formula; symmetry; case; method; mean atomic volume [Å³/atom]; expt.
HfTiMo2O10; P-1, no. 2; [001] axis strained uniaxially by +2.4%; r2SCAN+rVV10; 15; -
CsNaMnH6; F-43m, no. 216; -; MACE-MPA-0 (machine-learned potential); 17; -
Ge2Sn2STe3; P4mm; -; LAK; 31; -
ilmenite-type CaSnO3; -; -; SevenNet-0 (machine-learned potential); 14; volume 13.29 Å³/atom (diffraction)
Ru2PtAgAl6; Amm2, no. 38; -; DFT-r2SCAN; 14; -
Mg5AgIn; P4/mmm, no. 123; -; GAM; 23; -
KBaSrO6At; F-43m, no. 216; -; DFT-HSE06; 17; -
Cs2NaLi2Br5; P1, no. 1; Cm site ordering; PET-OMat-S (machine-learned potential); 36; -
LuCo; Cmcm; -; MACE-MPA-0 (machine-learned potential); 19; -
HfRuGa2; Cmcm, no. 63; -; DFT-HSE06; 16; -
Cs2ThCl6; Fm-3m, no. 225; -; DFT-HSE06; 37; Cs2ThCl6 (P-3m1): volume 33.68 Å³/atom (diffraction)
FeCo2Pt4Ni; P2/m, no. 10; +0.5% (100) biaxial strain; DFT-PBEsol; 13; -